formula & symmetry & system & measured & theory & atomic volume [Å3/atom] \\
\hline
L12 LaSn3 & - & - & volume 27.17 Å³/atom (diffraction) & HSE06 hybrid DFT & 27.5 \\
Ta2NbWRu2 & Cmmm & at 15 GPa & - & r2SCAN meta-GGA & 15.3 \\
MgCu3B & P6_3/mmc, No. 194 & - & - & optB86b-vdW & 12.0 \\
TiTaGe2As2 & P4mm, No. 99 & - & - & HSE06 hybrid DFT & 16.5 \\
GaAl3N4 & R-3m, No. 166 & - & - & MACE-MPA-0+D3(BJ) (machine-learned potential) & 8.4 \\
Zr2NbN3 & Immm, No. 71 & - & - & DFT (PBEsol) & 11.3 \\
Ti4ZnInO2 & P-6m2, No. 187 & - & - & MACE-MPA-0 (machine-learned potential) & 13.7 \\
WZ GaAs & - & (11-20) in-plane biaxial strain of +3% & unstrained GaAs (F-43m): volume 22.59 Å³/atom (diffraction) & TPSSh & 24.0 \\